{"compound": "trigonal PdPtSn2", "space_group": "P-3m1, no. 164", "method": "PW91", "density of states within about 0.2 eV of the Fermi level [states/eV per atom]": 0.408, "mean Fermi velocity [10⁵ m/s]": 8.937}
{"compound": "tetragonal InZnSb", "space_group": "P4/nmm, no. 129", "system": "cell parameters taken from NaZnSb", "method": "LDA (VWN)", "density of states within about 0.2 eV of the Fermi level [states/eV per atom]": 0.366}
{"compound": "beta-elemental tin", "method": "revPBE", "density of states within about 0.2 eV of the Fermi level [states/eV per atom]": 0.468, "mean Fermi velocity [10⁵ m/s]": 12.87}
{"compound": "rhombohedral cadmium selenite", "space_group": "R-3c, no. 167", "method": "PBEsol", "density of states within about 0.2 eV of the Fermi level [states/eV per atom]": 0.647}
{"compound": "FeSi-type PdGa", "method": "optB88-vdW", "density of states within about 0.2 eV of the Fermi level [states/eV per atom]": 0.268}
{"compound": "hcp Ag", "space_group": "P63/mmc", "system": "+1% uniaxial strain along [1-100]", "method": "PBEsol", "density of states within about 0.2 eV of the Fermi level [states/eV per atom]": 0.290, "mean Fermi velocity [10⁵ m/s]": 12.85, "Drude plasma energy (mean over directions) [eV]": 9.035, "resistivity times mean free path, ρλ (mean over directions) [10⁻¹⁶ Ω m²]": 8.276, "uniaxial stress, positive in tension [GPa]": 0.970, "lab value": "unstrained Ag (Fm-3m): plasma energy = 9.02 eV (Drude fit to optical data)"}
{"compound": "trigonal CSi2", "space_group": "P3m1, no. 156", "method": "MS2", "density of states within about 0.2 eV of the Fermi level [states/eV per atom]": 0.183}
{"compound": "B2 MgAg", "space_group": "Pm-3m", "method": "optB88-vdW", "density of states within about 0.2 eV of the Fermi level [states/eV per atom]": 0.289, "mean Fermi velocity [10⁵ m/s]": 12.90, "shear modulus (Hill average) [GPa]": 28.30, "Young's modulus (Hill average) [GPa]": 74.53, "elastic constant C11 [GPa]": 84.43, "elastic constant C12 [GPa]": 59.54, "lab value": "C11 = 84 GPa (B2, single crystal, 298 K), C12 = 56.4 GPa (at 300 K, by ultrasonic pulse-echo, on a single crystal)"}